With r2SCAN, we obtain for ScCoSn (Pnma) (spin-unpolarized) a formation energy of -0.41 eV per atom.

With r2SCAN+rVV10, we obtain for AlMoCl6 (P-31m) a volume of 22.6 Å³ per atom.

With r2SCAN+rVV10, we obtain for BaMnPF (P4/nmm) a largest atomic moment of 3.82 μB, a magnetisation of 0.00 T and a lead of parallel spins over the best other order of -515 meV per magnetic atom.

With r2SCAN, we obtain for Zr2TcFe (Fm-3m) a density of 8.12 g/cm³, an energy above competing phases of 93 meV/atom, a cohesive energy of 5.77 eV/atom and a states at Fermi level of 1.10 per eV per atom.

With r2SCAN+rVV10, we obtain for teepleite (Na2[B(OH)4]Cl) a formation energy of -1.74 eV per atom.

Calculations on Li2PtGa (F-43m) with r2SCAN+rVV10 yield a volume of 13.4 Å³ per atom. In experiments on it, the volume is 13.97 Å³/atom (diffraction).

Calculations on Na3Tl(PO4)2 (C2/m) with r2SCAN yield an electronic permittivity by r2SCAN of 2.98.

With r2SCAN+rVV10, we obtain for BaMg2Sb2 (P-3m1) a formation energy of -0.96 eV per atom.